First-principles data

At the G0W0 from HSE06 level, SbTeI (C2/m) (on the r2SCAN+rVV10 structure) shows a theoretical least direct gap of 1.89 eV.
At the r²SCANh level, PrLuSe3 (Cmcm) (remark: 4f levels left out) shows a theoretical least direct gap of 1.72 eV.
At the revPBE level, Bi2Ge3O9 (P63/m) shows a theoretical least direct gap of 3.21 eV.
At the HSE06+D3 level, AgNbO3 (Pbcm) shows a theoretical least direct gap of 3.22 eV. Experiment gives it a band gap of 2.8 eV (polycrystal, UV-vis absorption).